Calculations on Li₆Be₃(BO₃)₄ (P1̄) with hybrid DFT (HSE06) yield a calculated bandgap of 7.47 eV.
With hybrid DFT (HSE06), we obtain for Sr₂Sb₂S₅ (Pca2₁) a calculated bandgap of 1.82 eV.
Calculations on BiCu3S3 (P212121) with HSE06 with spin-orbit coupling yield a calculated bandgap of 1.20 eV. When it is measured, the optical gap is 1.4 eV (direct forbidden Tauc fit, optical absorption).
With hybrid DFT (HSE06), we obtain for GdCrO3 (Pnma) a calculated bandgap of 4.41 eV. As measured, it has a band gap of 3.21 eV (powder, UV-Vis diffuse reflectance).
With HSE06+D3, we obtain for Pb₁₅ZnO₁₆ (Cm) a calculated bandgap of 2.99 eV.
Calculations on Cr47SiC48 (P-62m) with DFT (PBEsol) yield a calculated bandgap of 0.00 eV.
With r2SCAN+rVV10, we obtain for Bi2Se2S (Pnma) a calculated bandgap of 1.27 eV.
With hybrid DFT (HSE06), we obtain for Mg2GaPN4 (Pc) a calculated bandgap of 4.83 eV.